First-principles data

Ni1 Si1 Ta1 (F-43m), biaxial ε_∥ = -2%, (001) plane
functional: r²SCAN
density: 10.16 g/cm³
mean distance to the nearest neighbour: 2.423 Å
shortest distance from Ni to its first shell of neighbours: 2.423 Å
longest distance from Ni to its first shell of neighbours: 2.423 Å
strain normal to the (001) plane: 2.123 %

Ga1 Ni1 Ta1 (F-43m), biaxial ε_∥ = +2%, (001) plane
functional: HSE
density: 10.85 g/cm³
mean distance to the nearest neighbour: 2.488 Å
shortest distance from Ga to its first shell of neighbours: 2.488 Å
longest distance from Ga to its first shell of neighbours: 2.488 Å
strain normal to the (001) plane: -1.460 %

ScPdAs (Pnma)
functional: r²SCAN
density: 7.335 g/cm³
mean distance to the nearest neighbour: 2.598 Å
lattice constant a: 6.731 Å
lattice constant b: 3.937 Å
lattice constant c: 7.732 Å
mean distance from the Sc site to its 11 nearest neighbours: 2.954 Å

Na1 Te3 V1 (C2221)
functional: GGA-PBEsol
density: 5.483 g/cm³
mean distance to the nearest neighbour: 2.716 Å
lattice constant a: 7.227 Å
lattice constant b: 12.89 Å
lattice constant c: 5.938 Å
mean distance from the Na site to its 12 nearest neighbours: 3.651 Å

Se1 Zr2 (P63/mmc)
functional: r²SCAN
density: 6.597 g/cm³
mean distance to the nearest neighbour: 2.774 Å
lattice constant a: 3.510 Å
lattice constant c: 12.34 Å
mean distance from the Zr site to its 6 nearest neighbours: 2.949 Å

Ti2 V1 W1 (Fm-3m)
functional: r²SCAN
density: 8.621 g/cm³
mean distance to the nearest neighbour: 2.745 Å
lattice constant a: 6.338 Å
mean distance from the Ti site to its 8 nearest neighbours: 2.745 Å

Ca3HfZr2Bi6 (C2/m)
functional: r²SCAN
density: 8.020 g/cm³
mean distance to the nearest neighbour: 3.053 Å
lattice constant a: 7.462 Å
lattice constant b: 12.93 Å
lattice constant c: 7.849 Å
β of the conventional cell: 108.5 °

N3 Ta1 V2 (P4/mmm)
functional: GGA-PBEsol
density: 8.301 g/cm³
mean distance to the nearest neighbour: 1.974 Å
lattice constant a: 4.096 Å
lattice constant c: 3.873 Å
mean distance from the V site to its 4 nearest neighbours: 1.992 Å

Br1 Ca1 I3 Sr1 (C2/m)
functional: r²SCAN+D3(BJ)
density: 3.920 g/cm³
mean distance to the nearest neighbour: 3.051 Å
lattice constant a: 13.83 Å
lattice constant b: 9.125 Å
lattice constant c: 10.42 Å
β of the conventional cell: 130.7 °

O4 Ta1 Y1 (Cmc21)
functional: HSE
density: 7.014 g/cm³
mean distance to the nearest neighbour: 1.994 Å
lattice constant a: 3.838 Å
lattice constant b: 15.24 Å
lattice constant c: 5.404 Å
mean distance from the Y site to its 9 nearest neighbours: 2.587 Å
measured: O4 Ta1 Y1 (phase not stated): density 7.5 g/cm³ (Nb-activated phosphor)

P1 Sr1 (C2/m)
functional: r²SCAN
density: 3.138 g/cm³
mean distance to the nearest neighbour: 2.739 Å
lattice constant a: 15.34 Å
lattice constant b: 4.488 Å
lattice constant c: 7.456 Å
β of the conventional cell: 102.1 °

Au3 Zn1 (Cmmm)
functional: r²SCAN
density: 16.20 g/cm³
mean distance to the nearest neighbour: 2.823 Å
lattice constant a: 5.645 Å
lattice constant b: 7.570 Å
lattice constant c: 3.148 Å
mean distance from the Zn site to its 12 nearest neighbours: 2.887 Å

Ca2MgCdO4 (Cmmm)
functional: r²SCAN
density: 4.669 g/cm³
mean distance to the nearest neighbour: 2.269 Å
lattice constant a: 6.584 Å
lattice constant b: 9.261 Å
lattice constant c: 3.277 Å
mean distance from Mg to its 6 nearest neighbours: 2.229 Å

Ga3 Mo3 Nb3 Sc2 Ti1 (Cmm2)
functional: r²SCAN
density: 7.428 g/cm³
mean distance to the nearest neighbour: 2.757 Å
lattice constant a: 4.709 Å
lattice constant b: 14.10 Å
lattice constant c: 6.152 Å
mean distance from Ti to its 14 nearest neighbours: 3.001 Å

Mg1 O2 Zn1 (P4/mmm), (1+1) SL
functional: r²SCAN
density: 5.300 g/cm³
mean distance to the nearest neighbour: 2.117 Å
lattice constant a: 3.001 Å
lattice constant c: 4.234 Å
mean distance from Mg to its 6 nearest neighbours: 2.120 Å
mean distance from Zn to its 6 nearest neighbours: 2.120 Å

As1 Ge1 Na1 (P63mc)
functional: r²SCAN
density: 4.042 g/cm³
mean distance to the nearest neighbour: 2.697 Å
lattice constant a: 3.782 Å
lattice constant c: 11.31 Å
mean distance from the As site to its 3 nearest neighbours: 2.508 Å

Cl6 Cs2 In1 Na1 (Fm-3m)
functional: r²SCAN
density: 3.462 g/cm³
mean distance to the nearest neighbour: 2.794 Å
lattice constant a: 10.57 Å
mean distance from the Na site to its 6 nearest neighbours: 2.759 Å
measured: a = 10.53 Å (cubic double perovskite, 300 K, powder X-ray diffraction refinement)

F1 K1 (P63/mmc)
functional: GGA-PBEsol
density: 2.120 g/cm³
mean distance to the nearest neighbour: 2.580 Å
lattice constant a: 4.468 Å
lattice constant c: 5.265 Å
mean distance from the K site to its 5 nearest neighbours: 2.601 Å
measured: F1 K1 (carobbiite, Fm-3m): density 2.48 g/cm³

Hg1 S1 Si1 (Pmn21)
functional: GGA-PBEsol
density: 7.037 g/cm³
mean distance to the nearest neighbour: 2.511 Å
lattice constant a: 3.285 Å
lattice constant b: 7.323 Å
lattice constant c: 5.115 Å
mean distance from the S site to its 5 nearest neighbours: 2.614 Å

Pt1 S8 Sn1 V2 (P3m1)
functional: r²SCAN+rVV10
density: 4.780 g/cm³
mean distance to the nearest neighbour: 2.425 Å
lattice constant a: 3.464 Å
lattice constant c: 22.48 Å
mean distance from the V site to its 6 nearest neighbours: 2.406 Å

Al2 As1 Sb1 (P4/nmm)
functional: r²SCAN
density: 4.851 g/cm³
mean distance to the nearest neighbour: 2.709 Å
lattice constant a: 5.362 Å
lattice constant c: 5.969 Å
mean distance from the Al site to its 6 nearest neighbours: 2.828 Å

As1 Ba1 P1 S8 Ti1 (P3)
functional: HSE
density: 3.314 g/cm³
mean distance to the nearest neighbour: 2.243 Å
lattice constant a: 6.008 Å
lattice constant c: 8.776 Å
mean distance from P to its 4 nearest neighbours: 2.053 Å
mean distance from As to its 4 nearest neighbours: 2.176 Å

Be3 Se4 Zn1 (P-43m)
functional: r²SCAN
density: 4.572 g/cm³
mean distance to the nearest neighbour: 2.276 Å
lattice constant a: 5.293 Å
mean distance from Zn to its 4 nearest neighbours: 2.401 Å
mean distance from Be to its 4 nearest neighbours: 2.258 Å

In2 Ir1 (I4/mcm)
functional: GGA-PBEsol
density: 11.89 g/cm³
mean distance to the nearest neighbour: 2.775 Å
lattice constant a: 6.425 Å
lattice constant c: 5.708 Å
mean distance from the Ir site to its 10 nearest neighbours: 2.791 Å